DFT results

Task: estimate the B3LYP result for MgCN2 (P6_3/mmc, hexagonal) (uniaxial strain ∥ [1-100]: -1.2%).
Answer: theoretical Eg^dir 5.745 eV

Q: What does hybrid DFT (HSE06) give for Y2SnSe4 (C2/m, monoclinic)?
A: The mean first-shell distance ⟨R⟩ for the Se site is 2.929 Å.

Task: estimate the r²SCAN+SOC result for La3LuO6 (P3m1) (at 5 GPa).
Answer: V/N 15 Å3/atom

Task: estimate the DFT-PBEsol result for InAl4P5 (R3m).
Answer: transverse elastic wave velocity in the polycrystal 3.799 km s⁻¹ and θD from elastic constants 453.9 K

Q: What does r²SCAN+SOC give for Heusler HfCu2Al (Fm-3m)?
A: The V/N is 15 Å3/atom.

Q: What does PET-OMat-S (machine-learned potential) give for Cd6S4SeTe (P3m1, trigonal)?
A: The Hill-averaged shear modulus GH is 15.93 GPa, the VRH-averaged elastic modulus E is 42.97 GPa, the c11 is 69.55 GPa, the c12 is 38.83 GPa, the c13 is 32.52 GPa and the c33 is 80.69 GPa.

Q: What does optB86b-vdW give for HfTe (I4_1md, tetragonal)?
A: The V/N is 23 Å3/atom.

Task: estimate the DFT (r2SCAN) result for SnHf2SiO8 (C2/m, monoclinic).
Answer: theoretical bandgap energy 2.6 eV

Q: What does BLYP give for YGa2 (P6/mmm, hexagonal)?
A: The DOS within ~0.4 eV of EF is 0.426 states/eV per atom.

Task: estimate the DFT (r2SCAN) result for YAlCO (R-3m, rhombohedral).
Answer: V/N 13 Å3/atom

Q: What does DFT-PBEsol give for BeCdSe2 (P-4m2, tetragonal) ((001) biaxial strain, ε∥ = +1%, ε⊥ = 0)?
A: The elastic strain energy is 1.717 meV atom⁻¹ and the average in-plane stress (tensile positive) is 1.270 GPa.

Task: estimate the DFT (r2SCAN) result for Sr2PdGa3 (Pmm2, orthorhombic).
Answer: ΔHf -0.6 eV atom⁻¹

Q: What does hybrid DFT (HSE06) give for NbPdS2 (R-3m, rhombohedral)?
A: The V/N is 18 Å3/atom.

Q: What does DFT-PBEsol give for BiNbO4 (C2/c) (-2% biaxial strain in the (001) plane)?
A: The elastic strain energy is 6.627 meV atom⁻¹ and the average in-plane stress (tensile positive) is -4.262 GPa.

Q: What does DFT (r2SCAN) give for ZrAuGe2 (P4/mmm, tetragonal)?
A: The mass per unit volume is 10.06 g/cm^3, the average nearest-neighbor distance ⟨dNN⟩ is 2.882 Å, the lattice constant a is 4.350 Å, the c is 3.782 Å and the average of the 12 shortest interatomic distances from the Ge site is 2.947 Å.

Task: estimate the PET-OMAD-S+D3(BJ) (machine-learned potential) result for CaMgSbCl (R-3m, rhombohedral) (remark: without LO-TO splitting).
Answer: maximum zone-center phonon frequency (no LO-TO splitting) 267 cm^-1

In experiments on Y2O3 (cubic, Ia-3), the static permittivity is 15.
Q: What does DFT (r2SCAN) give for Y2O3 (C2/m)?
A: The εs is 19.

In experiments on As2Se3 (P21/c), the volume is 25.62 Å³/atom (diffraction).
Task: estimate the rev-vdW-DF2 result for As2Se3 (P-3m1, trigonal).
Answer: V/N 24 Å3/atom

Q: What does MACE-MPA-0 (machine-learned potential) give for Hf3ZrN4 (Cmmm, orthorhombic)?
A: The Hill-averaged shear modulus GH is 129.3 GPa, the VRH-averaged elastic modulus E is 334.8 GPa, the Poisson's ratio (Voigt–Reuss–Hill average) is 0.295, the longitudinal wave speed cL in a polycrystal is 6.083 km s⁻¹, the transverse elastic wave velocity in the polycrystal is 3.280 km s⁻¹ and the θD from elastic constants is 478.9 K.

Task: estimate the optB88-vdW result for SnPb3F4Br4 (Cm) (remark: doubtful: the cells may differ in a second way, such as a distortion that only some of them made, so their differences needn't come from the stated change).
Answer: V/N 28 Å3/atom

Task: estimate the rev-vdW-DF2 result for HfSeS (P-3m1, trigonal) (4/4 superlattice).
Answer: isotropic average of the lattice thermal conductivity tensor at 300 K 7.633 W/mK, κL perpendicular to c at 300 K 10.78 W/mK, c-axis phonon thermal conductivity κph at T = 300 K 1.330 W/mK and directionally averaged lattice thermal conductivity at 300 K without isotope scattering 7.713 W/mK

Experimentally, TaSe2 (phase not stated) has a band gap of 0 eV (a metal, no gap).
Q: What does rVV10 give for TaSe2 (R-3m, rhombohedral)?
A: The theoretical bandgap energy is 0.0 eV.

Q: What does DFT (r2SCAN) give for Mg6AlGa (P4/mmm)?
A: The V/N is 20 Å3/atom.

When unstrained VPt3 (Pm-3m) is measured, the volume is 14.59 Å³/atom (diffraction).
Task: estimate the DFT-PBEsol result for VPt3 (Pm-3m, cubic) (uniaxial strain ∥ [111]: +1%).
Answer: V/N 15 Å3/atom